Simulation summary

MgZnO2 (space group P3m1), superlattice period 3 + 3
functional: rigid-ion Morse (force field)
shear modulus (Hill average): 34.38 GPa
Young's modulus (Hill average): 94.99 GPa
Poisson's ratio (Hill average): 0.381
longitudinal speed of sound in a polycrystal: 6.485 km/s
transverse speed of sound in a polycrystal: 2.839 km/s
elastic Debye temperature: 418.7 K

YNi4In (space group F-43m)
functional: PET-OMat-S (machine-learned potential)
shear modulus (Hill average): 56.18 GPa
Young's modulus (Hill average): 147.4 GPa
elastic constant C11: 186.6 GPa
elastic constant C12: 102.0 GPa
elastic constant C44: 67.94 GPa
Poisson's ratio (Hill average): 0.311

Ba2Ag2In (space group Immm)
functional: PET-MAD-S 1.6 (machine-learned potential)
shear modulus (Hill average): 12.27 GPa
Young's modulus (Hill average): 32.48 GPa
Poisson's ratio (Hill average): 0.323
longitudinal speed of sound in a polycrystal: 2.718 km/s
transverse speed of sound in a polycrystal: 1.389 km/s
elastic Debye temperature: 146.5 K

Zr2CN (space group P4/mmm), superlattice period 1 + 1
functional: PET-MAD-S 1.6 (machine-learned potential)
shear modulus (Hill average): 158.6 GPa
Young's modulus (Hill average): 380.9 GPa
Poisson's ratio (Hill average): 0.201
longitudinal speed of sound in a polycrystal: 7.854 km/s
transverse speed of sound in a polycrystal: 4.806 km/s
elastic Debye temperature: 678.9 K

Zr8Rh2FeNi (space group P42_12), superlattice period 2 + 2
functional: PET-OMat-S (machine-learned potential)
shear modulus (Hill average): 12.20 GPa
Young's modulus (Hill average): 35.30 GPa
Poisson's ratio (Hill average): 0.447
longitudinal speed of sound in a polycrystal: 4.118 km/s
transverse speed of sound in a polycrystal: 1.274 km/s
elastic Debye temperature: 161.0 K

LiYbAg2Sb2 (space group P-3m1)
functional: PET-OMat-S (machine-learned potential)
shear modulus (Hill average): 18.44 GPa
Young's modulus (Hill average): 50.35 GPa
elastic constant C11: 114.2 GPa
elastic constant C12: 45.24 GPa
elastic constant C13: 40.05 GPa
elastic constant C33: 86.63 GPa

HfCoB3 (space group Cmcm)
functional: PET-OMat-S (machine-learned potential)
shear modulus (Hill average): 190.1 GPa
Young's modulus (Hill average): 456.7 GPa
highest zone-centre vibration of the computed cell: 802.6 cm⁻¹
Poisson's ratio (Hill average): 0.202
longitudinal speed of sound in a polycrystal: 7.222 km/s
transverse speed of sound in a polycrystal: 4.415 km/s

Ta3FeNi (space group Cmmm), 1 + 1 superlattice
functional: PET-OMat-S (machine-learned potential)
shear modulus (Hill average): 50.13 GPa
Young's modulus (Hill average): 137.8 GPa
Poisson's ratio (Hill average): 0.374
longitudinal speed of sound in a polycrystal: 4.192 km/s
transverse speed of sound in a polycrystal: 1.879 km/s
elastic Debye temperature: 253.8 K

Ti6NiPt (space group Pm-3), superlattice period 1 + 1
functional: PET-OMat-S (machine-learned potential)
shear modulus (Hill average): 51.58 GPa
Young's modulus (Hill average): 137.8 GPa
highest zone-centre vibration of the computed cell: 313.6 cm⁻¹
Poisson's ratio (Hill average): 0.336
longitudinal speed of sound in a polycrystal: 5.378 km/s
transverse speed of sound in a polycrystal: 2.674 km/s

TaNbIr6 (space group P-3m1), superlattice period 2 + 2
functional: PET-OMat-S (machine-learned potential)
shear modulus (Hill average): 168.9 GPa
Young's modulus (Hill average): 428.9 GPa
Poisson's ratio (Hill average): 0.270
longitudinal speed of sound in a polycrystal: 5.234 km/s
transverse speed of sound in a polycrystal: 2.938 km/s
elastic Debye temperature: 393.5 K

SiGeS4 (space group Pc), 2 + 2 superlattice
functional: r²SCAN
shear modulus (Hill average): 19.07 GPa
Young's modulus (Hill average): 46.34 GPa
Poisson's ratio (Hill average): 0.215
longitudinal speed of sound in a polycrystal: 4.384 km/s
transverse speed of sound in a polycrystal: 2.642 km/s
elastic Debye temperature: 305.0 K

Fe4RbKSe4 (space group P4/mmm), superlattice period 1 + 1
functional: PET-OMat-S (machine-learned potential)
shear modulus (Hill average): 18.28 GPa
Young's modulus (Hill average): 42.88 GPa
Poisson's ratio (Hill average): 0.173
longitudinal speed of sound in a polycrystal: 3.009 km/s
transverse speed of sound in a polycrystal: 1.893 km/s
elastic Debye temperature: 222.7 K

Nb6AlSb (space group F4132), 2 + 2 superlattice
functional: SevenNet-0 (machine-learned potential)
shear modulus (Hill average): 62.39 GPa
Young's modulus (Hill average): 167.9 GPa
Poisson's ratio (Hill average): 0.346
longitudinal speed of sound in a polycrystal: 5.741 km/s
transverse speed of sound in a polycrystal: 2.788 km/s
elastic Debye temperature: 354.2 K

wurtzite germanium carbide (space group P6_3mc)
functional: MACE-MPA-0 (machine-learned potential)
shear modulus (Hill average): 109.0 GPa
Young's modulus (Hill average): 271.3 GPa
elastic constant C11: 346.2 GPa
elastic constant C12: 120.0 GPa
elastic constant C13: 68.80 GPa
elastic constant C33: 385.0 GPa

CaLaTeSe (space group P4/mmm), superlattice period 1 + 1
functional: PET-OMAD-S (machine-learned potential)
shear modulus (Hill average): 25.35 GPa
Young's modulus (Hill average): 66.28 GPa
elastic constant C11: 92.01 GPa
elastic constant C12: 63.13 GPa
elastic constant C13: 16.60 GPa
elastic constant C33: 139.4 GPa

Co2PtPdCuSi (space group P-4m2), superlattice period 2 + 2
functional: MACE-MPA-0 (machine-learned potential)
shear modulus (Hill average): 25.69 GPa
Young's modulus (Hill average): 72.52 GPa
elastic constant C11: 172.9 GPa
elastic constant C12: 141.8 GPa
elastic constant C13: 116.5 GPa
elastic constant C33: 148.1 GPa

Ba3PtPd4Au4 (space group P2), superlattice period 2 + 2
functional: PET-OMat-S (machine-learned potential)
shear modulus (Hill average): 29.20 GPa
Young's modulus (Hill average): 78.14 GPa
Poisson's ratio (Hill average): 0.338
longitudinal speed of sound in a polycrystal: 3.245 km/s
transverse speed of sound in a polycrystal: 1.605 km/s
elastic Debye temperature: 190.8 K

AgIn3SbAsSe2 (space group Pmm2), superlattice period 1 + 1
functional: PET-OMAD-S (machine-learned potential)
shear modulus (Hill average): 17.01 GPa
Young's modulus (Hill average): 45.72 GPa
highest zone-centre vibration of the computed cell: 208.1 cm⁻¹
Poisson's ratio (Hill average): 0.344
longitudinal speed of sound in a polycrystal: 3.538 km/s
transverse speed of sound in a polycrystal: 1.725 km/s

Ti4PdCu (space group Cmmm)
functional: MACE-MPA-0 (machine-learned potential)
shear modulus (Hill average): 53.34 GPa
Young's modulus (Hill average): 142.7 GPa
highest zone-centre vibration of the computed cell: 309.8 cm⁻¹
Poisson's ratio (Hill average): 0.338
longitudinal speed of sound in a polycrystal: 5.837 km/s
transverse speed of sound in a polycrystal: 2.889 km/s

ZrMnCoPb (space group F-43m)
functional: PET-OMat-S (machine-learned potential)
remark: not the ground state
shear modulus (Hill average): 62.91 GPa
Young's modulus (Hill average): 165.9 GPa
elastic constant C11: 235.3 GPa
elastic constant C12: 111.4 GPa
elastic constant C44: 63.58 GPa
highest zone-centre vibration of the computed cell: 205.4 cm⁻¹

BaPdRuSi2 (space group I-4m2)
functional: PET-OMAD-S (machine-learned potential)
shear modulus (Hill average): 44.92 GPa
Young's modulus (Hill average): 110.5 GPa
elastic constant C11: 170.3 GPa
elastic constant C12: 60.40 GPa
elastic constant C13: 52.05 GPa
elastic constant C33: 55.75 GPa

ZrTiAl6 (space group P4/nmm), superlattice period 2 + 2
functional: PET-OMat-S (machine-learned potential)
shear modulus (Hill average): 74.25 GPa
Young's modulus (Hill average): 179.2 GPa
Poisson's ratio (Hill average): 0.207
longitudinal speed of sound in a polycrystal: 7.313 km/s
transverse speed of sound in a polycrystal: 4.445 km/s
elastic Debye temperature: 572.9 K

ZrScAl (space group P3m1), superlattice period 2 + 2
functional: MACE-MPA-0 (machine-learned potential)
shear modulus (Hill average): 51.98 GPa
Young's modulus (Hill average): 128.5 GPa
highest zone-centre vibration of the computed cell: 293.3 cm⁻¹
Poisson's ratio (Hill average): 0.236
longitudinal speed of sound in a polycrystal: 5.874 km/s
transverse speed of sound in a polycrystal: 3.453 km/s

C54 titanium disilicide (space group Fddd)
functional: PET-OMat-S (machine-learned potential)
shear modulus (Hill average): 104.4 GPa
Young's modulus (Hill average): 248.8 GPa
Poisson's ratio (Hill average): 0.192
longitudinal speed of sound in a polycrystal: 8.198 km/s
transverse speed of sound in a polycrystal: 5.063 km/s
elastic Debye temperature: 687.5 K
experiment: shear modulus = 115 GPa, Young's modulus = 255.6 GPa (ceramic, 293 K, hot pressed, grain size 20-30 um), Poisson's ratio = 0.188 (single crystal, Hill average of Nakamura's measured elastic constants), longitudinal speed of sound = 8.629 km/s (single crystal, Hill average of Nakamura's measured single-crystal elastic constants), transverse speed of sound = 5.345 km/s (single crystal, Hill average of Nakamura's measured single-crystal elastic constants), Debye temperature = 727 K (single crystal, from elastic constants, Hill average of Nakamura's measured single-crystal elastic constants)